First-principles data

When YInO3 [R3c] is calculated with GGA-PBEsol, the volume is 13.5 Å³ per atom. Measurements on YInO3 (P63cm) find a volume of 13.86 Å³/atom (diffraction).
We ran GGA-PBEsol on Mg3Cd4SeTe6 [Cm] ((001) biaxial strain, ε = +2%) and found that its energy relative to the unstrained cell is 3.695 meV/atom and its mean in-plane stress, positive in tension is 0.947 GPa.
When K2SnBr6 [P21/c] is calculated with GGA-PBE, the volume is 36.3 Å³ per atom.
We ran GW (G0W0@LDA) on HfTiO4 [P4/mmm] and found that its calculated band gap is 2.79 eV. In experiments on HfTiO4 (orthorhombic, Pbcn), the optical gap is 3.42 eV (nanostructure, nanocrystalline sputtered film, allowed indirect transition, optical transmission).
We ran GGA-PBE on ScAlNb2O8 [Cm] and found that its formation energy is -2.97 eV per atom.
We ran LDA+SOC on B2 NiZn and found that its density of states within about 0.2 eV of the Fermi level is 0.570 states/eV per atom and its mean Fermi velocity is 4.605 10⁵ m/s.
When Ba3SiO [Pm-3m] is calculated with SevenNet-0 (machine-learned potential), the volume is 32.6 Å³ per atom.
We ran GGA-PBE on WCoGe [P-62m] (non-spin-polarized) and found that its lattice constant a is 6.116 Å, its lattice constant c is 3.769 Å, its density is 12.87 g/cm³ and its mean distance to the nearest neighbour is 2.423 Å.
When η-AuSn4 [Ccce] is calculated with LDA+SOC, the density of states within about 0.2 eV of the Fermi level is 0.454 states/eV per atom.
When SnC6 [P6/mmm] is calculated with LDA, the density of states within about 0.2 eV of the Fermi level is 0.251 states/eV per atom.
We ran GGA-PBE on Ca2PI [R-3m] (under uniaxial strain of +1.2% in the [11-20] direction) and found that its lattice constant a is 4.314 Å, its lattice constant c is 22.38 Å, its density is 3.264 g/cm³, its mean distance to the nearest neighbour is 2.992 Å, its shortest distance from Ca to its first shell of neighbours is 2.856 Å and its longest distance from Ca to its first shell of neighbours is 2.872 Å. As measured, unstrained Ca2PI (R-3m) has a = 4.31 Å.
When a 2D form of Ti2Cl3Br3 is calculated with LDA, the magnetic moment is 0.25 μB per atom.
We ran r²SCAN on Ag3In3Bi2 [Pm] ((001) biaxial strain, ε = -1%) and found that its density of states within about 0.2 eV of the Fermi level is 0.367 states/eV per atom, its energy relative to the unstrained cell is 0.461 meV/atom and its mean in-plane stress, positive in tension is -0.304 GPa.
We ran GGA-PBEsol on Zn6S3SeTe2 [P3m1] ((0001) biaxial strain, ε = -1.6%) (remark: doubtful: the gap is so narrow that the bands may be inverted) and found that its hole mass (harmonic mean over directions) is 0.238 m_e.
When BiTiO3 [Pm-3m] is calculated with GGA-PBE, the volume is 12.6 Å³ per atom.
We ran HSE06@PBE on Mg5Cd3S8 [P-4] (under uniaxial strain of +1% in the [100] direction) and found that its calculated smallest direct gap is 3.459 eV.
When Bi3GaO6 [R3] is calculated with GGA-PBE, the electron effective mass is 1.45 electron masses.
When rock-salt SiC (under uniaxial strain of +3.6% in the [111] direction) is calculated with GGA-PBEsol, the lowest optical phonon at the zone centre (negative if imaginary) is 376.5 cm⁻¹.
We ran PET-MAD-S 1.6 (machine-learned potential) on Ta5MoC6 [P-3m1] and found that its bulk modulus is 263 GPa.
When SnGe3Se4 [Pm] (+1.5% equibiaxial strain in (001), other strain components zero) is calculated with rev-vdW-DF2, the mean distance to the nearest neighbour is 2.619 Å, the shortest distance from Sn to its first shell of neighbours is 2.798 Å and the longest distance from Sn to its first shell of neighbours is 2.800 Å.
When a 2D form of InGaS2 is calculated with HSE06@PBE, the calculated smallest direct gap is 3.076 eV.
We ran GGA-PBE on Hf3SnO8 [I-42m] and found that its calculated band gap is 3.60 eV.
We ran r2SCAN+rVV10 on CdHgSeTe [Pmm2] and found that its volume is 31.8 Å³ per atom.
When a 2D form of SnSSe is calculated with HSE06@PBE, the calculated band gap is 1.55 eV.
When Al6P5As [P3m1] (on the lattice of Ga6P5As) is calculated with HSE06@PBE, the calculated band gap is 1.95 eV.
When Ga4PAsSb2 [Cm] is calculated with GGA-PBE (remark: without LO-TO splitting), the highest zone-center phonon is 324 cm⁻¹.
When double perovskite Cs2NaScCl6 is calculated with HSE, the calculated smallest direct gap is 5.639 eV.
When ScPb2NbO6 [Amm2] ((001) biaxial strain, ε = +1%) is calculated with GGA-PBEsol, the volume is 13.9 Å³ per atom.
When PtPdNi2Si4 [Pm] ((001) biaxial strain, ε = +2.4%) is calculated with r²SCAN, the density of states within about 0.2 eV of the Fermi level is 0.228 states/eV per atom, the energy relative to the unstrained cell is 12.65 meV/atom and the mean in-plane stress, positive in tension is 6.229 GPa.
We ran GGA-PBE on SiSb2O7 [P63/m] and found that its lowest optical phonon at the zone centre (negative if imaginary) is 43.22 cm⁻¹, its mean electronic relative permittivity is 3.771 and its long-wavelength refractive index (mean over directions) is 1.942.
We ran PBE+D3(BJ) on Cd2Zr2P3Cl3 [C2/m] (under uniaxial strain of +3% in the [001] direction) and found that its longest distance from P to its first shell of neighbours is 2.705 Å and its mean transverse strain is -1.292 %.
When TaNbO5 [Pm] (+2% uniaxial strain along [001]) is calculated with GGA-PBEsol, the hole mass (harmonic mean over directions) is 1.823 m_e.